Simulation summary

Al4As2SbP (space group R3m)
functional: DFT-LDA
unit-cell parameter a: 4.038 Å
c: 39.68 Å

Bi4AsTe4Br (space group C2/m, #12)
functional: PBEsol+D3(BJ)
volume per atom: 31.0 Å3/atom

dhcp Cu, (0001) surface, 6.2 Å film
functional: RPBE
remark: doubtful: it includes the strain energy of another functional's geometry
surface formation energy: 1.09 J m⁻²
experiment: Cu (Fm-3m): mean surface energy 1.73 J/m² (at high temperature, zero creep)

Li2O (space group Fm-3m)
functional: GW (G₀W₀@PBEsol)
calculated band gap: 7.37 eV
experiment: band gap 8.0 eV

MgSn2O5 (space group Cmcm)
functional: DFT-LDA
density: 5.569 g/cm^3
mean nearest-neighbour distance: 2.003 Å
unit-cell parameter a: 3.917 Å
b-axis length: 10.28 Å
c: 10.12 Å
average distance between Sn and its 6 nearest neighbours: 2.068 Å

PtNiSi2 (space group Pmc21), (010) surface, 11.6 Å film
functional: DFT-LDA
work function Φ: 4.78 eV

CdHgZnTe3 (space group P1, #1), antimony-on-tellurium substitution (Sb_Te) (site 1 of 6), 1 in 18
functional: GGA-PBEsol
remark: doubtful
substitution energy E_sub: 1.20 eV

rock-salt MgS (space group Fm-3m), (110) surface, 14.6 Å film
functional: PBEsol+D3(BJ)
remark: doubtful: it includes the strain energy of another functional's geometry
surface formation energy: 1.46 J m⁻²

rock salt ScN (space group Fm-3m, #225)
functional: GGA-PBE
volume per atom: 11.5 Å3/atom
experiment: volume 10.94 Å³/atom (diffraction)

Pb2SeSO6, 2D sheet
functional: GGA-PBEsol
mean nearest-neighbour distance: 1.767 Å
distance between the outermost atomic planes: 2.655 Å
unit-cell parameter a: 5.756 Å
b-axis length: 6.660 Å
average distance between Se and its 3 nearest neighbours: 1.727 Å
average distance between S and its 3 nearest neighbours: 1.556 Å

KSr2AsI2 (space group P-6m2, #187), (11-20) surface, 9.0 Å film
functional: RPBE+D3
IP: 3.05 eV

PbSi2N4 (space group Pm, #6)
functional: PBE+D3(BJ)
remark: doubtful
orientationally averaged effective hole mass (harmonic average): 2.412 m0

VTaC2 (space group P4/mmm, #123), (1 1 0) surface, 8.7 Å film
functional: GGA-PBE
mean nearest-neighbour distance: 2.080 Å
distance between the top and bottom atomic planes of the slab: 6.637 Å
shortest interatomic distance: 1.949 Å

ZrPtSe2Te2 (space group Pm, #6)
functional: PBE+D3(BJ)
formation energy: -0.72 eV/atom

GdFe2Sb2 (space group I4/mmm), (101) surface, 3.8 Å film
functional: GGA-PBE
remark: doubtful
near-Fermi-level density of states (DOS, window half-width ≈ 0.2 eV): 1.052 states/eV per atom
spin polarization near EF: -26.65 %

CsRbMg2Br3I3 (space group P-6m2, #187)
functional: RPBE
remark: doubtful: the cell and its end members may not have kept one structure
energy relative to the composition-weighted average of Cs2Mg2Br3I3 and Rb2Mg2Br3I3 in their P-6m2 forms: 0.914 meV/atom

PtCo2Si6 (space group Immm)
functional: r2SCAN meta-GGA
formation energy: -0.44 eV/atom

InGa2AlAs4 (space group Pm, #6), neutral arsenic monovacancy (V_As) (next to 3 Ga and 1 In), 32-atom cell
functional: SCAN
calculated electronic gap between occupied and empty levels: 0.000 eV

Mg3STe2 (space group P-3m1, #164), (11-20) surface, 4.0 Å film
functional: PET-OMat-S (machine-learned potential)
surface formation energy: 0.27 J m⁻²

Ni3Pd, (111) film, about 8 Å thick
functional: GGA-PBEsol
net magnetization: 0.61 μB per atom

MgSb2O6 (space group P42/mnm), (100) surface, 4.7 Å film
functional: DFT-LDA
IP: 8.37 eV

CdMnSe2 (space group Cm, #8), neutral manganese monovacancy (V_Mn), 32-atom cell
functional: WC
remark: doubtful: the moment doesn't fit the electron count, so bands are partly filled on this k-mesh
net spin magnetization integrated over the cell: 5.274 Bohr magnetons
largest on-site spin moment: 4.516 Bohr magnetons

CrSi (space group P213, #198), (0 0 1) surface, 4.5 Å film
functional: r2SCAN meta-GGA
remark: doubtful
near-Fermi-level density of states (DOS, window half-width ≈ 0.2 eV): 0.466 states/eV per atom

Hf6Ta2TeSSe14, 2D sheet
functional: GGA-PBE
work function Φ: 4.95 eV